Simulation summary

Formula	Symmetry	System	Theory	Remark	Result	experiment
Ti2TaMo3	Cmm2	-	PET-OMAD-S (machine-learned potential)	-	cell volume per atom 16 Å³/atom	-
HfZrGe2As2	P4mm	-	SevenNet-l3i5 (machine-learned potential)	-	frequency of the lowest Γ-point optical mode (negative values denote imaginary frequencies) 70.61 cm-1	-
K3RbSeTe	R3m	-	GGA-PBEsol	-	average high-frequency dielectric constant 3.475; mean long-wavelength refractive index 1.864; birefringence Δn (ne − no) -0.001	-
Al3InP2Sb2	P3m1	+1% axial strain in the [1-100] direction	HSE	-	cell volume per atom 26 Å³/atom	-
InOSr3	Pm-3m	-	HSE	-	cell volume per atom 28 Å³/atom	-
Al3InS6	Cm	-	CAM-B3LYP	-	calculated VBM–CBM gap 6.2 eV	-
As3Ga7N2P2	R3m	-	r²SCAN	-	frequency of the lowest Γ-point optical mode (negative values denote imaginary frequencies) 40.09 cm-1	-
CaCdF4	P4/mmm	SL with (m, n) = (1, 1)	HISS	-	calculated VBM–CBM gap 7.5 eV	-
Cu2GaInS4	I-4	shear strain of +1.8% between the [001] and [110] directions	GGA-PBEsol	-	frequency of the lowest Γ-point optical mode (negative values denote imaginary frequencies) 75.98 cm-1	-
Hf3Pd	P4/mmm	-	GGA-PBEsol	-	ΘD (elastic) 245.7 K	-
Al2GaTi	I4/mmm	-	optB88-vdW	-	cell volume per atom 16 Å³/atom	-
ScHfIrCu	F-43m	-	LDA	-	average DOS within approximately ±0.2 eV of the Fermi level 0.702 states/eV per atom; average band velocity magnitude at EF 3.952 10⁵ m/s	-
SiZr2	I4/mcm	biaxially strained by -1.6% in the (001) plane	HSE	-	cell volume per atom 19 Å³/atom	unstrained SiZr2 (I4/mcm): volume 19.39 Å³/atom (diffraction)
CdS2Sn	R-3m	-	N12	-	cell volume per atom 22 Å³/atom	-
Cl6InLi2Na	R3	biaxially strained by -1.6% in the (10-10) plane	r²SCAN	without LO-TO splitting	highest Γ-point phonon frequency 291 cm-1	-
LaPdMnGe2	F222	-	HISS	-	net magnetization 0.9 μB/atom	-